First-principles data

MACE-MPA-0 (machine-learned potential) gives NaSr2O6Br (Fm-3m) an average volume per atom of 12.8 Å^3/atom.
PET-OMAD-S+D3(BJ) (machine-learned potential) predicts that GeN$_4$Si$_2$ (No. 11) has an average volume per atom of 10.9 Å^3/atom.
MACE-MPA-0 (machine-learned potential) predicts that Ta$_2$NbVO$_{10}$ (tantalum niobium vanadium oxide) (No. 6) has an average volume per atom of 12.3 Å^3/atom.
PET-OMat-S (machine-learned potential) gives LaYAl$_2$O$_6$ (lanthanum yttrium aluminum oxide) (No. 121) (uniaxial [100] strain of -1.6%) an average volume per atom of 10.6 Å^3/atom.
vdW-DF gives SnMoS3Se (P3m1) an average volume per atom of 23.7 Å^3/atom.
DFT (LDA) predicts that B1 sodium hydride (uniaxial [001] strain of +1.2%) has an average volume per atom of 13.1 Å^3/atom. Experimentally, unstrained NaH (Fm-3m) has a volume of 14.53 Å³/atom (diffraction).
SevenNet-l3i5+D3(BJ) (machine-learned potential) predicts that Pb$_2$LaTaO$_6$ (lead lanthanum tantalum oxide) (No. 12) has an average volume per atom of 15.5 Å^3/atom.
PET-OMAD-S (machine-learned potential) predicts that the Pd-Au-Sn compound PdAuSn$_8$ (No. 21) (-2% (001) biaxial strain) has an average volume per atom of 23.6 Å^3/atom.
DFT (LDA) predicts that TaRu (P4/mmm) (+2% biaxial strain in the (001) plane) has an average volume per atom of 15.4 Å^3/atom. Experimentally, unstrained TaRu (P4/mmm) has a volume of 15.79 Å³/atom (diffraction).
DFT-PBE predicts that GeNi$_2$Pt$_2$Si$_3$ (No. 6) has an average volume per atom of 14.3 Å^3/atom.
Buckingham (force field) gives brookite (titania) (+1.6% (010) biaxial strain) an average volume per atom of 10.7 Å^3/atom. In experiments on unstrained TiO2 (Pbca), the volume is 10.72 Å³/atom (diffraction).
DFT-PBE predicts that Ir (iridium) has an average volume per atom of 14.4 Å^3/atom. In experiments on it, the volume is 14.15 Å³/atom (diffraction).
MACE-MPA-0 (machine-learned potential) predicts that TaNb$_3$TiN$_5$ (tantalum niobium titanium nitride) (No. 160) (pressurized to 4 GPa) has an average volume per atom of 10.6 Å^3/atom.
PET-OMAD-S (machine-learned potential) predicts that the Ti-Ta-Ru-Cu compound Ti$_3$Ta$_3$Ru$_4$Cu$_2$ (No. 164) (-1.2% (0001) biaxial strain) has an average volume per atom of 14.5 Å^3/atom.
DFT-PBE gives CuGaSTe (I212121) (-1.6% biaxial strain in the (010) plane) an average volume per atom of 23.2 Å^3/atom.
PET-OMat-S (machine-learned potential) gives Ge$_2$SeSn$_2$Te$_3$ (No. 8) an average volume per atom of 29.8 Å^3/atom.